Calculated properties

Calculations on orthorhombic AlCuPt (space group Fmmm, No. 69) with DFT (LDA) yield a calculated VBM–CBM gap of 0.00 eV. With DFT-PBEsol, we obtain for a 2D form of CsF an E_vac − E_VBM of 5.17 eV. With PET-OMat-S (machine-learned potential), we obtain for trigonal CdHgSe₂ (space group P3m1, No. 156) (+1.5% axial strain along [11̄00] at fixed cross-section) (remark: without LO-TO splitting) a top zone-centre optical mode of 165 cm-1. With GFN1-xTB (tight binding), we obtain for monoclinic NbPtSe₄ (space group P2/m, No. 10) a bulk modulus of 66 GPa. Experiment gives CrLaO3 (R-3c) a = 5.53, c = 13.354 Å (diffraction). Experiment gives CrLaO3 (perovskite, Pnma) a density of 6.74 g/cm³. Calculations on rhombohedral CrLaO₃ (space group R3̄c, No. 167) with DFT-PBE yield an a-axis lattice constant of 5.558 Å, a c lattice constant of 13.31 Å, a crystallographic density D_x of 6.686 g/cm3 and an average nearest-neighbour interatomic distance of 2.071 Å. Calculations on a sheet of HfZrTiSe6 (-1.2% biaxial strain in its plane) with DFT-PBE yield an average nearest-neighbour interatomic distance of 2.619 Å, a vertical distance between the top and bottom atoms of 3.260 Å, a shortest Hf nearest-neighbour distance of 2.648 Å and a longest Hf–X distance (X = first-shell neighbor) of 2.690 Å. Calculations on tetragonal La₂O₆PbSn (space group P4/mmm, No. 123) with vdW-DF-C09 yield a formation energy from the elements of -2.03 eV/atom. With DFT-PBEsol, we obtain for monoclinic Cd₃HgTe₄ (space group Cm, No. 8) (under biaxial strain of +2% in the (100) plane, other dimensions fixed) (remark: doubtful) an energy difference ΔE with respect to the unstrained lattice of 7.237 meV/atom. With DFT-PBEsol, we obtain for monoclinic Co₅Fe₄Mn (space group P2/m, No. 10) (remark: doubtful) a crystallographic density D_x of 9.307 g/cm3, an average nearest-neighbour interatomic distance of 2.419 Å, an a-axis lattice constant of 5.970 Å, a unit-cell parameter b of 2.436 Å, a c lattice constant of 7.302 Å and a β angle of the conventional unit cell of 105.7 degrees. With DFT-r2SCAN, we obtain for monoclinic Ge₂IrNi₂PdSi₂ (space group Pm, No. 6) an average volume per atom of 14.0 Å³ per atom. With GFN1-xTB (tight binding), we obtain for trigonal GaIn₅N₆ (space group P3m1, No. 156) (+1% axial strain along [0001] at fixed cross-section) an energy difference ΔE with respect to the unstrained lattice of 0.731 meV/atom and a uniaxial tensile stress (negative in compression) of 1.406 GPa. Experimentally, NiZr (Cmcm) has a volume of 16.65 Å³/atom (diffraction). Calculations on B2 NiZr with DFT-PBE yield an average volume per atom of 16.5 Å³ per atom. With PET-OMat-S (machine-learned potential), we obtain for tetragonal Cd₂Co₃O₅ (space group I4̄m2, No. 119) an average volume per atom of 14.0 Å³ per atom. In experiments on Cl6Cs2Ge (Fm-3m), the density is 3.45 g/cm³ ((NH4)2PtCl6 type, single crystal) and a = 10.2 Å (cubic). With DFT-PBE, we obtain for vacancy-ordered double perovskite Cl₆Cs₂Ge a crystallographic density D_x of 3.083 g/cm3, an average nearest-neighbour interatomic distance of 2.654 Å, an a-axis lattice constant of 10.59 Å and an avg. NN distance at the Ge site (6 neighbors) of 2.339 Å. With DFT-PBE, we obtain for tetragonal MgO₂Zn (space group P4/mmm, No. 123) (uniaxial strain ε = +1% along [100]) (remark: doubtful) a harmonic mean of the directional hole effective masses of 0.740 m_e. Calculations on tetragonal As₂BGa (space group P4̄m2, No. 115) (lattice fixed to that of AlBAs₂) with DFT-HSE06 yield a calculated E_g^dir of 1.358 eV. With DFT-PBEsol, we obtain for PbSi (space group I-4m2) (remark: doubtful: it includes the strain energy of another functional's geometry) a formation energy from the elements of 0.51 eV/atom. With PBE+U, we obtain for rhombohedral CaCr₃NiO₈ (space group R3̄m, No. 166) a net magnetization of 0.61 μ_B/atom. With DFT-PBE, we obtain for cubic Cl₃HgTl (space group Pm3̄m, No. 221) a polycrystalline Poisson's ratio ν (Hill average) of 0.368, a polycrystalline longitudinal sound velocity of 2.721 km/s, a transverse wave speed c_T in a polycrystalline solid of 1.244 km/s and a θ_D^el of 133.8 K. With optB88-vdW, we obtain for hexagonal Al₂B₃Cs₃Nb (space group P6̄2m, No. 189) a density of states within about 0.2 eV of the Fermi energy of 1.023 states/eV per atom. With DFT (LDA), we obtain for tetragonal N₈Si₅Zr (space group I4̄, No. 82) (+1.5% equibiaxial strain in (001)) (remark: doubtful) a harmonic mean of the directional hole effective masses of 2.462 m_e. Calculations on AlGe2TaO6 (space group P4/mmm) with DFT-PBEsol yield a crystallographic density D_x of 6.530 g/cm3, an average nearest-neighbour interatomic distance of 2.011 Å, an a-axis lattice constant of 3.861 Å, a c lattice constant of 7.661 Å and an avg. NN distance at the Al site (6 neighbors) of 1.902 Å. Calculations on MgAg3 (space group I4/mmm) with PW91 yield a density of states within about 0.2 eV of the Fermi energy of 0.285 states/eV per atom and a Fermi velocity averaged over the Fermi surface of 13.09 10⁵ m/s. Experiment gives PtSc (Pm-3m) a Debye temperature of 227 K (CsCl type, calorimetric, extrapolated to 0 K). With DFT-r2SCAN, we obtain for CsCl-type PtSc a polycrystalline longitudinal sound velocity of 4.355 km/s, a transverse wave speed c_T in a polycrystalline solid of 2.050 km/s and a θ_D^el of 263.0 K. Calculations on orthorhombic BiFeO₆PbTi (space group Imm2, No. 44) (+3% equibiaxial strain in (001)) with DFT (LDA) yield a net magnetization of 0.50 μ_B/atom. With DFT-PBEsol, we obtain for rhombohedral GeHfNZr (space group R3m, No. 160) (uniaxial strain ε = +3% along [0001]) an average strain perpendicular to the loading direction of -1.100 %. With PET-MAD-S 1.6 (machine-learned potential), we obtain for SnSi3Ge4 (space group Cm) (+0.8% biaxial strain in the (001) plane) an energy difference ΔE with respect to the unstrained lattice of 1.485 meV/atom and an average in-plane stress (σ_xx + σ_yy)/2 (tensile > 0) of 1.228 GPa. Calculations on tetragonal Cd₂Se₃Zn (space group I4̄m2, No. 119) (-1% equibiaxial strain in (001)) with MACE-MPA-0+D3(BJ) (machine-learned potential) yield an average volume per atom of 26.6 Å³ per atom. With WC, we obtain for Sr2N (space group R-3m) (+1.6% uniaxial strain along [0001]) (remark: without LO-TO splitting) a top zone-centre optical mode of 372 cm-1. Experiment gives N4Si3 (Fd-3m) a band gap of 5.05 eV (γ, spinel, direct). With DFT-PBE, we obtain for γ-N₄Si₃ a calculated E_g^dir of 3.362 eV. Calculations on BaSrZr2O6 (space group Cmcm) (-0.8% biaxial strain in the (001) plane) with mBJ yield a calculated VBM–CBM gap of 4.37 eV. With DFT-r2SCAN, we obtain for hexagonal GePd₄Pt (space group P6̄m2, No. 187) an average volume per atom of 15.2 Å³ per atom.